First-principles data

When In2Ga3Sb5 (Imm2) (-3.6% strain applied along the [100] axis) is calculated with PBEsol, the atomic volume is 30 Å³ per atom.
We ran MACE-MPA-0 (machine-learned potential) on Bi2ScAlO6 (P4/mmm) (remark: without LO-TO splitting) and found that its highest optical phonon frequency at Γ is 700 cm-1.
When Ge3SSe5 (P3m1) (cell parameters taken from Sn3SSe5) is calculated with rev-vdW-DF2, the DOS within ~0.2 eV of EF is 0.452 states/eV per atom.
Experimentally, ZnSnO3 (R-3) has a band gap of 3.7 eV (powder, optical absorption). When ilmenite-type zinc metastannate (R-3) is calculated with PBEsol, the computed electronic band gap is 1.4 eV.
We ran SevenNet-0+D3(BJ) (machine-learned potential) on Cd2Mn2SeTe3 (Cm) and found that its G_Hill is 8.22 GPa, its E_Hill is 23.23 GPa, its Poisson's ratio (Voigt–Reuss–Hill average) is 0.413, its isotropic aggregate VP is 3.224 km/s, its transverse elastic wave velocity in the polycrystal is 1.240 km/s and its elastic Debye temperature θD is 133.4 K.
When LiIn (Pm-3m) is calculated with r2SCAN, the DOS within ~0.2 eV of EF is 0.280 states/eV per atom and the average electron speed at the Fermi level is 12.97 10⁵ m/s.
When Li2WO4 (lithium tungstate) (Fd-3m) (+2.4% biaxial strain parallel to (001)) is calculated with SevenNet-l3i5 (machine-learned potential), the strain energy Es is 3.433 meV per atom and the ⟨σ∥⟩ (tension positive) is 1.917 GPa.
When cubic perovskite potassium manganese fluoride (AFM, alternating (110) planes) is calculated with rev-vdW-DF2+U (remark: doubtful: it includes the strain energy of another functional's geometry), the ΔE vs. FM start is -9.55 meV per Mn atom.
When CdMgS2 (P3m1) is calculated with PBEsol, the minimum optical phonon frequency ω_min at the Γ point (imaginary modes negative) is 59.65 cm-1.
We ran r2SCAN+rVV10 on Sn2MgO3 (P4/nmm) and found that its computed minimum vertical band gap is 1.846 eV.
We ran LAK on PtCuAl (P3m1) (pressurized to 9 GPa) and found that its DOS within ~0.2 eV of EF is 0.417 states/eV per atom and its average electron speed at the Fermi level is 7.417 10⁵ m/s.
We ran PBE on Co5Ga2P (Pbam) and found that its atomic volume is 11 Å³ per atom.
When tetragonal potassium hexabromostannate (P4/mnc) (-1% strain applied along the [100] axis) is calculated with WC, the computed electronic band gap is 1.5 eV.
As measured, TiO2 (P42/mnm) has a volume of 10.41 Å³/atom (diffraction). When TiO2 (titanium dioxide) (P3_221) is calculated with PET-OMat-S (machine-learned potential), the atomic volume is 20 Å³ per atom.
We ran r2SCAN on α-tellurium dioxide (P4_12_12) (-1.2% strain applied along the [110] axis) and found that its harmonic mean of the directional hole effective masses is 2.099 mₑ, its strain energy Es is 0.914 meV per atom and its uniaxial stress (tension positive) is -1.328 GPa.
We ran GFN1-xTB (tight binding) on hexagonal indium nitride (-1.5% strain applied along the [0001] axis) and found that its strain energy Es is 1.218 meV per atom and its uniaxial stress (tension positive) is -1.491 GPa.
We ran PBEsol on Sc3InO4Se2 (Amm2) and found that its enthalpy of formation is -2.5 eV/atom.
We ran PBE+D3(BJ) on BiSb2Se3 (P3m1) and found that its mass per unit volume is 6.907 g/cc, its mean nearest-neighbour (NN) spacing is 2.881 Å, its length of lattice vector a is 4.134 Å, its unit cell dimension c is 22.40 Å and its first-shell ⟨d⟩ at the Se site is 3.018 Å.
When Cd3MgS2Se2 (P3m1) is calculated with SCAN, the electron effective mass is 0.16 mₑ.
When YScInN3 (Imm2) is calculated with r2SCAN (remark: doubtful), the harmonic mean of the directional hole effective masses is 0.639 mₑ.
We ran PBE on YSc2InN4 (R3m) and found that its electron effective mass is 0.42 mₑ.
We ran PBE+D3(BJ) on W2SnS6 (P3m1) ([1-100], [11-20] shear strain component = +6.75%) and found that its mean nearest-neighbour (NN) spacing is 2.433 Å, its d_min(S–first shell) is 2.409 Å and its maximum distance from S to its first-shell neighbors is 2.574 Å.
When a 2D slab of CoTiO2Br2 is calculated with PBEsol, the largest atomic spin magnetic moment is 2.333 Bohr magnetons, the DOS within ~0.2 eV of EF is 0.396 states/eV per atom and the DOS spin polarization near EF is -80.52 %.
When InH2F (P4/mmm) is calculated with revTPSS, the DOS within ~0.2 eV of EF is 0.056 states/eV per atom.